HISS predicts that the point defect Ir(Ag) in L12 Pt₃Ag (site fraction 1/8) has an average DOS within approximately ±0.4 eV of the Fermi level of 0.624 states/eV per atom.

DFT-LDA predicts that the point defect Scᵢ (q = 0) in monoclinic Sc₅CO₅ (C2/m) (33-atom cell, μ_i = μ_i(pure element)) (remark: doubtful: it includes the strain energy of another functional's geometry) has a formation energy of -2.0 eV.

r2SCAN meta-GGA gives hexagonal LaPdAs (P6₃/mmc) an a-axis length of 4.406 angstrom, a unit-cell parameter c of 8.005 angstrom, a ρ_calc of 7.902 g/cm³, a mean nearest-neighbour (NN) spacing of 2.775 angstrom and a shortest interatomic distance of 2.544 angstrom.

HISS predicts that the point defect Al(Ge) in a sheet of germanium monosulfide (GeS) (site fraction 1/16) (remark: doubtful) has a valence band maximum below the vacuum level of 5.3 eV.

r2SCAN meta-GGA gives the point defect Al(Ag) (q = 0) (site 3 of 4) in monoclinic Ag₈Al₃ (C2/m) (33-site supercell, μ_Al at the Al-rich limit) a formation energy of 0.0 eV.

r2SCAN meta-GGA predicts that tetragonal Ag₂₃AuSn₈ (P4/mmm) (remark: doubtful) has an average DOS within approximately ±0.4 eV of the Fermi level of 0.275 states/eV per atom.

HSE06 hybrid DFT gives monoclinic La₂AgSi₂ (C2/m) an average DOS within approximately ±0.4 eV of the Fermi level of 0.471 states/eV per atom.

HSE06 hybrid DFT predicts that the rhombohedral In₂Ga₃PSb₄(112̄0) surface (R3m) (d_slab = 6.5 Å) has a valence band maximum below the vacuum level of 5.1 eV.

r2SCAN meta-GGA gives the point defect Srᵢ (q = 0) in tetragonal SrCrF₄ (I4/mcm) (24-atom cell, μ_i = μ_i(pure element)) a formation energy of 1.7 eV.

MACE-MPA-0 (machine-learned potential) predicts that monoclinic AgInSn (P2/m) has a cell volume per atom of 24 Å^3/atom.

HSE06 hybrid DFT gives the (101) surface of tetragonal silver aluminum selenide (AgAlSe₂) (P4₂/m) (d_slab = 12.9 Å) a computed minimum vertical band gap of 3.530 eV. When bulk AgAlSe2 (I-42d) is measured, the band gap is 2.7 eV (powder, diffuse reflectance).

WC gives Mg5NiO6 (C2/m) a largest local spin magnetic moment μ_spin of 1.522 Bohr magnetons.